Calculations on Ti2VCu3 in P3m1 (under 15 GPa) with PBEsol yield a lattice constant a of 2.538 Å, a unit-cell edge length c of 13.11 Å, a D_calc of 7.660 g/cm³, a mean nearest-neighbour distance of 2.521 Å and a V-site bond length averaged over the 12 nearest neighbours of 2.602 Å.
Calculations on rutile-type TaO2 with PBE yield an electronic density of states near the Fermi level (within about 0.2 eV) of 0.402 states/eV per atom.
Calculations on ordered Pb4CdS2.5Te2.5 in Cm (uniaxial strain ∥ [100]: -2%) with PBE yield an electron band mass of 0.25 mₑ.
Calculations on Na2SO in P31m with MACE-MPA-0 (machine-learned potential) yield a lowest ω_opt(Γ) (< 0 if imaginary) of 47.45 cm⁻¹.
With MACE-MPA-0 (machine-learned potential), we obtain for gray tin (Sn) a mean atomic volume of 35.8 Å³ per atom. In experiments on it, the volume is 34.19 Å³/atom (diffraction).
With PBEsol, we obtain for BaI2 in Fm-3m a Voigt–Reuss–Hill shear modulus of 8.06 GPa, a VRH Young's modulus of 21.58 GPa, an elastic modulus C11 of 41.58 GPa, an elastic modulus C12 of 12.76 GPa and an elastic modulus C44 of 5.35 GPa.
Calculations on Ti2Nb3N5 in R-3m ((11-20) plane strained biaxially by +1%) with MACE-MPA-0 (machine-learned potential) yield a mean atomic volume of 10.5 Å³ per atom.
With MACE-MPA-0 (machine-learned potential), we obtain for ZrNb2CN2 in I4/mmm (ε_biax = +3% in the (110) plane, all other strains zero) an E(ε) − E(0) of 40.24 meV per atom and an avg. in-plane stress (+ = tension) of 16.81 GPa.
With PBE, we obtain for a sheet of GeS (+1.5% biaxial strain in its plane) (remark: doubtful: it relaxed to a cell whose proportions differ from the given one's by over 8%) an ionization energy of 5.16 eV.
Calculations on MoReSe3Te in P3m1 (under 6 GPa) with r2SCAN yield a total magnetic moment per atom of 0.15 Bohr magnetons per atom.
With PBE, we obtain for A-site-ordered perovskite BaLaCo2O6 (applied [001]–[110] shear of +1.5%) a mean nearest-neighbour distance of 2.088 Å, a minimum first-shell coordination distance d_min of Ba of 2.770 Å and a longest center-to-vertex distance in the Ba coordination polyhedron of 2.861 Å.
With GW (G₀W₀@PBE), we obtain for monoclinic NaOH in P21/m (-3% uniaxial strain along [100], other dimensions held) a theoretical lowest direct bandgap of 5.775 eV.
With PET-OMat-S (machine-learned potential), we obtain for W2Co3Ni3 in Pmmm a lowest ω_opt(Γ) (< 0 if imaginary) of 114.5 cm⁻¹.
With rVV10, we obtain for Ge2Ga2Te5 in P-3m1 (remark: doubtful: the k-mesh, or the interpolation on it, may be too coarse) an electronic density of states near the Fermi level (within about 0.2 eV) of 0.451 states/eV per atom.
Calculations on Pb2TiSnO6 in I4/m ((110) plane strained biaxially by +0.5%) with LDA yield a theoretical lowest direct bandgap of 2.238 eV.
Calculations on ordered In0.5Al0.5N in P3m1 ((0001) plane strained biaxially by -0.5%) with revPBE yield a mean atomic volume of 13.5 Å³ per atom.